With r2SCAN+D4, we obtain for ScAlO3 perovskite [Pnma] an elastic stiffness coefficient c$_{33}$ of 419 GPa, an elastic stiffness coefficient c$_{44}$ of 130 GPa and an elastic stiffness coefficient c$_{66}$ of 171 GPa.
Calculations on CuN3 [I41/a] with revPBE+D3 yield a mean atomic volume of 12.3 Å³ per atom.
With r2SCAN+D4, we obtain for iron(II) bromide (FeBr$_2$) [P-3m1, #164] a calculated bandgap energy of 0.81 eV.
With HSE06, we obtain for beta-potassium hexafluoroaluminate a formation energy per atom of -3.29 eV atom⁻¹. Experiment gives K3AlF6 (I41/a) a formation enthalpy of -3358.1 kJ/mol.
Calculations on AuIn$_2$ [Fm-3m, #225] with PBE yield a formation energy per atom of -0.24 eV atom⁻¹. In experiments on AuIn2 (Fm-3m), the formation enthalpy is -18 kcal/mol, or -0.26 eV/atom (298.15 K).
With LAK, we obtain for m-gallium telluride (remark: without LO-TO splitting) a highest-frequency Γ mode without LO–TO splitting of 271 cm⁻¹. Experiment gives it a highest zone-centre phonon of 284 cm⁻¹ (Raman scattering).
With PBEsol, we obtain for lead sesquioxide (Pb$_2$O$_3$) [P2$_1$/c, #14] a unit-cell edge length a of 7.567 Å, a b of 5.668 Å, a lattice parameter c of 7.812 Å and an angle between the a and c axes of 112.87 degrees.
Calculations on γ-copper(I) iodide with RPBE yield a unit-cell edge length a of 6.194 Å. In the lab, it shows a = 6.051 Å (marshite, sphalerite type, 299 K, X-ray diffraction).
Calculations on B1 samarium monotelluride (4f in valence) with LDA+U yield a mean atomic volume of 33.1 Å³ per atom.
With PBEsol, we obtain for C14 Os$_2$Y a local spin moment on Os of 0.00 μB.
With MACE-MPA-0 (a learned potential that was trained on PBE), at its own relaxed structure and not DFT's, we obtain for AuCu3-type LuPt$_3$ a mean atomic volume of 17.1 Å³ per atom. In the lab, it shows a volume of 16.33 Å³/atom (diffraction).
With BLYP, we obtain for trigonal lithium hexafluorozirconate a unit-cell edge length a of 5.085 Å and a lattice parameter c of 4.730 Å. In experiments on it, a = 4.98, c = 4.66 Å.
With B3LYP, we obtain for Sr2AlNbO6 [Fm-3m] a calculated minimum direct band gap of 4.87 eV.
With r2SCANh, we obtain for zinc-blende BeSe [F-43m] a calculated minimum direct band gap of 5.63 eV. Measurements on it find a smallest direct gap of 5.5 eV (zincblende, direct gap at zone centre).
Calculations on KH3Se2O6 [Pbcn] (on the r2SCAN+rVV10 structure) with G0W0 from r2SCAN, plus r2SCAN's shift by spin-orbit coupling yield a calculated bandgap energy of 7.62 eV. Experiment gives KH3Se2O6 (Pbcn) an optical gap of 4.88 eV (single crystal, 293 K, optical absorption edge).
Calculations on thallium chloride (TlCl) [Pm-3m, #221] with BEEF-vdW yield a mean atomic volume of 31.1 Å³ per atom. Measurements on TlCl (Pm-3m) find a volume of 29.68 Å³/atom (diffraction).